SnSiGe2 in Cm, neutral Si-on-Sn antisite (site 2 of 3), 36-atom cell by hybrid DFT (HSE06) → calculated largest spacing between adjacent energy levels near the Fermi level 0.502 eV, calculated E_LUMO − E_HOMO 0.502 eV
ZrZn₂Al in P4/mmm by DFT-PBE → average DOS within approximately ±0.4 eV of the Fermi level 0.343 states/eV per atom
In₂Ga₄As₅Sb in P3m1, neutral indium vacancy (V_In) (next to 4 As), 36-atom cell, from the pure elements by DFT-PBE (remark: doubtful: it includes the strain energy of another functional's geometry) → E_form 1.93 eV
NbMoN₂ in P6̄m2, neutral molybdenum antisite on the niobium site (Mo_Nb), 36-atom cell, from the pure elements by DFT-PBEsol → E_form 1.43 eV
wurtzite ZnO in P63mc, (10-10) surface, 11.4 Å film by DFT (r2SCAN) → ionization potential (IP) 5.87 eV [lab value: ionisation energy 7.82 eV ((10-10) face)]
Ta₂Nb₃N₅ (100) in C2, 20.7 Å film by DFT-PBE → calculated energy gap 0.00 eV
TiSnS₂Se₂ in P2/m, two-dimensional structure, 1 layer by RPBE → work function 5.79 eV
Ta4InTe4Se4 in F-43m by DFT-PBEsol (remark: doubtful) → average DOS within approximately ±0.4 eV of the Fermi level 0.430 states/eV per atom
AgCuCl₂ in P3m1 by DFT-PBE → cell volume per atom 23.2 A^3/atom
YSc₅N₆ in P2/m by DFT-PBEsol → lattice parameter a 5.558 Å, b 3.208 Å, lattice parameter c 7.854 Å, density 4.717 g/cm3, nearest-neighbor distance averaged over all atoms 2.236 Å, angle between the a and c axes of the conventional cell 90.02 deg
HfZrSe₄ in P2₁/m by DFT (r2SCAN) → cell volume per atom 23.4 A^3/atom
marcasite iron ditelluride (001), 9.7 Å film by DFT-PBEsol (remark: doubtful) → average DOS within approximately ±0.2 eV of the Fermi level 0.929 states/eV per atom